Computed values

Ag₃TeI (space group #25) by r2SCAN+rVV10 → V/N 29.2 Å^3/atom
NaScO2 (space group Cmme) by r2SCAN+rVV10 → V/N 11.3 Å^3/atom; vs expt.: NaScO2 (R-3m): volume 11.77 Å³/atom (diffraction)
Li₂F (space group #166) by r2SCAN+rVV10 → V/N 11.7 Å^3/atom
K2TeSe2 (space group Cmc21) by r2SCAN+rVV10 → V/N 31.3 Å^3/atom
Cs2TeSe4 (space group C2/m) by r2SCAN+rVV10 → V/N 35.1 Å^3/atom
RbCrSe₂ (space group #166) by r2SCAN+rVV10 → V/N 24.4 Å^3/atom
VO₂F (space group #7) by r2SCAN → V/N 12.8 Å^3/atom
Cd₃W₄Se₈Br₆ (space group #149) by r2SCAN+rVV10 → V/N 24.9 Å^3/atom